formula & space group & system & measured & functional & remark & result \\
\hline
trigonal Mg5ZnS2Te4 & P3m1, #156 & -1.2% biaxial strain in the (0001) plane & - & r2SCAN meta-GGA & - & energy relative to the unstrained structure 2.223 meV per atom; direction-averaged in-plane stress σip (positive for tension) -1.039 GPa \\
AgCuAl2Se4 & I-42m & - & - & r2SCAN+D3(BJ)-ATM & - & E_form -0.70 eV atom⁻¹ \\
cubic Laves phase TaCr2 & - & - & - & DFT (PBEsol) & - & lowest ω_opt(Γ) (< 0 if imaginary) 154.0 cm^-1 \\
In2GaAl3P6 & P3m1 & - & - & PET-OMat-S (machine-learned potential) & - & lowest ω_opt(Γ) (< 0 if imaginary) 41.53 cm^-1; directionally averaged lattice thermal conductivity κL at 300 K 28.20 W/m·K; basal-plane (⊥ c) lattice thermal conductivity at T = 300 K 35.30 W/m·K; κL along the c axis at 300 K 13.99 W/m·K; κl,avg (300 K, no isotope scattering) 28.46 W/m·K \\
SrNb2Si2C & P4/mmm & - & - & DFT (PBEsol) & - & basal-plane resistivity scaling figure of merit (ρ0λ) 17.64 10⁻¹⁶ Ω m²; ρλ product along [001] 36.47 10⁻¹⁶ Ω m²; Poisson's ratio νH in the Hill approximation 0.248; polycrystalline longitudinal sound velocity 6.798 km s⁻¹; polycrystalline shear wave velocity 3.936 km s⁻¹; Debye temperature ΘD from the average sound velocity 499.9 K \\
ilmenite CdSnO3 & R-3 & - & - & SevenNet-0 (machine-learned potential) & - & lowest ω_opt(Γ) (< 0 if imaginary) 97.49 cm^-1 \\
BaYNO & P4/mmm & - & - & r2SCAN meta-GGA & - & hole effective mass (harmonic mean over directions) 0.258 m₀ \\
tetragonal AgHg2ScSe4 & I-42m, #121 & on the lattice of AgHg2AlSe4 & - & SOGGA & without LO-TO splitting & highest phonon wavenumber at q = 0 (without LO–TO splitting) 289 cm^-1 \\
trigonal Nb2CN & P3m1, #156 & - & - & HSE06 hybrid DFT & - & calculated band-gap energy 0.00 eV \\
trigonal HfMoS3Te & P3m1, #156 & - & - & rVV10 & - & compression modulus 42 GPa \\
orthorhombic Ag2PbTe3 & Imm2, #44 & - & - & r2SCAN meta-GGA & - & DOS near EF (about ±0.2 eV) 0.303 states/eV per atom \\
trigonal BaInP & P3m1, #156 & - & - & HSE06 hybrid DFT & - & calculated band-gap energy 0.82 eV \\
tetragonal SrCuN & P4_2/mmc, #131 & - & - & HSE06 hybrid DFT & - & calculated band-gap energy 0.68 eV \\
rhombohedral KAsF6 & R-3, #148 & - & KAsF6 (R-3m): volume 14.11 Å³/atom (diffraction) & r2SCAN meta-GGA & - & cell volume per atom 15.1 A^3/atom \\
tetragonal ordered SrI0.5Br1.5 & P-4m2, #115 & - & - & r2SCAN meta-GGA & - & cell volume per atom 36.3 A^3/atom \\
tetragonal CaRuCuSi2 & I-4m2, #119 & - & - & SCAN & - & cell volume per atom 16.2 A^3/atom \\
trigonal Sc2O2S & P-3m1, #164 & +1.5% biaxial strain in the (0001) plane & - & mBJ & - & calculated band-gap energy 3.11 eV \\
Sc2HfInC & P4/mmm & - & - & HSE06 hybrid DFT & - & DOS near EF (about ±0.2 eV) 0.323 states/eV per atom \\
orthorhombic La2AgCu3 & Pmm2, #25 & - & - & HSE03 & - & DOS near EF (about ±0.2 eV) 0.564 states/eV per atom \\
orthorhombic Ti2PtAl3 & Cmmm, #65 & - & - & r2SCAN meta-GGA & - & DOS near EF (about ±0.2 eV) 0.602 states/eV per atom; polarization-averaged intraband plasma energy 3.750 eV; (ρλ)_avg over directions 14.17 10⁻¹⁶ Ω m² \\
monoclinic LiSO3F & C2/m, #12 & - & - & r2SCAN+D3(BJ) & - & calculated band-gap energy 6.90 eV \\
triclinic ordered CdSi0.5Ge0.5P0.5As1.5 & P1, #1 & - & - & MS0 & - & electron effective mass 0.07 m₀ \\
tetragonal ZrSnO4 & I4_1/a, #88 & - & - & DFT (PBEsol) & doubtful: the cell and its end members may not have kept one structure & ΔH_mix relative to ZrO2 (P42/nmc) and SnO2 (P42/nmc) -15.72 meV per atom \\
KCdTlCl6 & P312 & - & - & PET-MAD-S 1.6 (machine-learned potential) & - & cell volume per atom 30.5 A^3/atom \\
hexagonal Ba2Mg2Sb2O & P6_3/mmc, #194 & - & - & r2SCAN meta-GGA & without LO-TO splitting & highest phonon wavenumber at q = 0 (without LO–TO splitting) 636 cm^-1 \\
rhombohedral Ir2Ag3 & R-3m, #166 & - & - & SevenNet-l3i5 (machine-learned potential) & - & E_form 0.32 eV atom⁻¹ \\
monoclinic ordered Mg0.5Zn0.5S0.75Se0.25 & Pm, #6 & - & - & r2SCAN+D4 & - & one-third of the trace of the high-frequency dielectric tensor 4.699; directionally averaged long-wavelength refractive index 2.168 \\
orthorhombic Sc4As3Te & Cmmm, #65 & - & - & WC & - & calculated band-gap energy 0.00 eV \\
Ta2Os & P-3m1 & - & - & DFT (PBEsol) & - & E_form -0.30 eV atom⁻¹ \\
BaSnO2 & Pmmn & - & - & DFT (PBEsol) & - & hole effective mass (harmonic mean over directions) 1.660 m₀ \\
rhombohedral MgTaN2 & R-3m, #166 & - & - & HSE06 hybrid DFT & - & E_form -1.13 eV atom⁻¹ \\
MgZnHg4Se4Te2 & Cm & at 2 GPa & - & HISS & - & cell volume per atom 28.1 A^3/atom \\